First-principles data

r²SCAN+U+V gives Sc2Te3 in Fddd (element: Sc) a mean U by linear response in r2SCAN of 4.22 eV and a mean V to the ligands by linear response in r2SCAN of 0.25 eV.
r²SCAN+U gives Ac2NiPdO6 in Fm-3m a density of 9.41 g/cm³ and an energy above competing phases of 22 meV/atom.
r²SCAN+rVV10 predicts that rhombohedral lead platinum oxide Pb2Pt5O12 in R-3, rhombohedral has a shear modulus of 23.1 GPa and a Young's modulus of 60.7 GPa.
r2SCAN gives orthorhombic barium chromium oxide Ba2CrO3 in Immm, orthorhombic a calculated band gap of 0.79 eV.
r²SCAN+rVV10 predicts that monoclinic KLi2O3H3 in P21/m, monoclinic has an energy of formation of -1.63 eV/atom.
r2SCAN predicts that Co2Fe2As3S5 in P1 has a shear modulus of 114.9 GPa and a Young's modulus of 270 GPa.
r2SCAN predicts that orthorhombic samarium cadmium silicide Sm7Cd6Si2 in Cmmm, orthorhombic has a volume of 26.1 Å³/atom.
r2SCAN gives tetragonal Mg-Ti-Ag compound MgTi2Ag2 in I4/mmm, tetragonal a calculated band gap of 0.00 eV.
r²SCAN+U+rVV10 predicts that monoclinic Mn3MgNCl5 in P21/m, monoclinic has a volume of 19.2 Å³/atom.
PBE predicts that monoclinic Li-Sn compound Li7Sn3 in P21/m, monoclinic has a volume of 18.3 Å³/atom. When Li7Sn3 (P21/m) is measured, the volume is 18.36 Å³/atom (diffraction).
r2SCAN predicts that Zn2C in Fm-3m has a volume of 11.4 Å³/atom.
r2SCAN gives tetragonal scandium iron carbide ScFeC2 in P4/nmm, tetragonal (no spin) a density of 5.16 g/cm³, a cohesive energy of 6.18 eV/atom and a states at Fermi level of 0.72 per eV per atom.
HSE06 gives Tl2HSBr in P21/m a calculated least direct gap of 2.37 eV.
r2SCAN gives triclinic chromium oxide Cr3O8 in P-1, triclinic a largest atomic moment of 1.55 μB, a magnetisation of 0.00 T and a lead of parallel spins over the best other order of -12 meV per magnetic atom.
r²SCAN+U predicts that NaPtCrO4 in P21/m has a largest atomic moment of 2.44 μB, a magnetisation of 0.00 T and a lead of parallel spins over the best other order of -4 meV per magnetic atom.
PBE predicts that Cs3Bi2Br9 in P-3m1 has an energy of formation of -1.27 eV/atom.
r2SCAN predicts that Cs2AgH3 in P21/c has a volume of 26.9 Å³/atom.
PBE predicts that orthorhombic BaSbBr in Pnma, orthorhombic has a density of 5.03 g/cm³, an energy above competing phases of 51 meV/atom and a cohesive energy of 3.44 eV/atom.
HSE06 predicts that cubic lithium nitride Li3N in Fm-3m, cubic has a calculated band gap of 4.99 eV. Measurements on Li3N (P6/mmm) find a band gap of 2.2 eV (300 K).
r²SCAN+rVV10 gives monoclinic K3BP2 in C2/c, monoclinic a density of 1.86 g/cm³, an energy above competing phases of -90 meV/atom and a cohesive energy of 3.24 eV/atom. Experiment gives K3BP2 (monoclinic) a density of 1.802 g/cm³ (single crystal, X-ray density).
r2SCAN predicts that cubic V4C3N in Pm-3m, cubic has a largest atomic moment of 0.61 μB, a magnetisation of 0.00 T, a size of the spin polarisation at Fermi level of 0.0 % and a lead of parallel spins over the best other order of -20 meV per magnetic atom.
r2SCAN predicts that trigonal Ni-Pt-Al compound NiPtAl3 in P-3m1, trigonal has an energy of formation of -0.84 eV/atom.
r2SCAN gives trigonal barium cerium magnesium nitride Ba2Ce2Mg2N5 in P-3m1, trigonal a density of 6.01 g/cm³, an energy above competing phases of 56 meV/atom, a cohesive energy of 4.68 eV/atom and a states at Fermi level of 0.57 per eV per atom.
r2SCAN gives triclinic silver nickel oxide Ag2Ni5O12 in P-1, triclinic an energy of formation of -0.70 eV/atom.
HSE06 with spin-orbit coupling predicts that trigonal magnesium indium sulfide MgIn2S4 in P3m1, trigonal has an excess of the least direct gap over the band gap by HSE06 with spin-orbit coupling of 0.14 eV and a narrowing of HSE06's band gap by spin-orbit coupling of 0.00 eV.
r2SCAN predicts that NaLi2Be2H7 in I4/mmm has a lowest optical vibration at Γ of -694 cm⁻¹ and a highest vibration at Γ, without the longitudinal shift of 1689 cm⁻¹.
r²SCAN+rVV10 gives triclinic yttrium platinum iodide Y6PtI10 in P-1, triclinic a net moment of 0.00 μB/atom.
r2SCAN gives tetragonal PbSiO4 in I41/amd, tetragonal a density of 7.13 g/cm³, an energy above competing phases of 131 meV/atom and a cohesive energy of 5.00 eV/atom.
r²SCAN+U gives FePdF6 in R-3 a calculated band gap of 0.49 eV.
r²SCAN+U predicts that YCrO4 in I41/a has a bulk modulus of 156 GPa. As measured, it has a bulk modulus of 151 GPa (powder, XRD in diamond-anvil cell).
r2SCAN gives Rb2NaGaAs2 in Ibam an electronic permittivity by r2SCAN of 6.49.
r2SCAN predicts that monoclinic palladium hafnium sulfide PdHfS3 in C2/m, monoclinic has a net moment of 0.00 μB/atom.